Calculated properties

| crystal | space group | method | computed Eg [eV] | experiment |
|---|---|---|---|---|
| cubic Sr₂CaMoO₆ | Fm-3m | PBE0@PBE | 4.55 | Sr2CaMoO6 (P21/c): band gap 2.7 eV (powder, diffuse reflectance) |